Simulation summary

Compound & Symmetry & Case & Theory & Theoretical minimum direct band gap [eV] & measured \\
\hline
GaAl$_{3}$P$_{2}$As$_{2}$ & Pm, #6 & +1% biaxial strain in the (001) plane & PBE & 1.540 & - \\
AlBN2 & P-4m2 & +2% biaxial strain in the (110) plane, other dimensions held & WC & 2.962 & - \\
orthorhombic magnesium silicon nitride & - & - & PBE0@PBE & 6.637 & MgSiN2 (Pna21): smallest direct gap 6.35 eV (film, optical transmittance) \\
LiTl$_{2}$Bi$_{3}$Se$_{6}$ & C2/m, #12 & - & PBE & 0.723 & - \\
thortveitite-type cadmium pyroarsenate & - & -0.75% biaxial strain in the (001) plane & HSE06@PBE & 3.644 & - \\
Ga$_{8}$Se$_{7}$S & P3m1, #156 & at 1 GPa & PBE0@PBE & 2.148 & - \\
zinc-blende gallium arsenide & - & - & LDA & 0.428 & band gap 1.4 eV (zincblende) \\
InGaAlP$_{3}$ & P3m1, #156 & - & HSE06@PBE & 1.779 & - \\